First-principles data

PW91 predicts that V3GaO6 [R3] has a magnetization M of 0.20 μ_B/atom.
Measurements on unstrained InAs (F-43m) find a highest zone-centre phonon of 217 cm⁻¹ (at room temperature, by Raman scattering). r2SCAN gives rock salt indium arsenide ((111) biaxial strain, ε = +0.8%) (remark: without LO-TO splitting) an ω<sub>max</sub>(Γ) of 111 cm^-1.
Experiment gives CoFe (CuZn type, Pm-3m) a saturation moment per atom of 2.35 μB (0 K, ordered state). PBEsol gives CoFe [No. 74] a magnetization M of 2.16 μ_B/atom.
LDA predicts that L12 TiPd<sub>3</sub> [No. 221] has an average DOS within approximately ±0.2 eV of the Fermi level of 0.543 states/eV per atom and a mean Fermi velocity ⟨v<sub>F</sub>⟩ of 2.146 10⁵ m/s.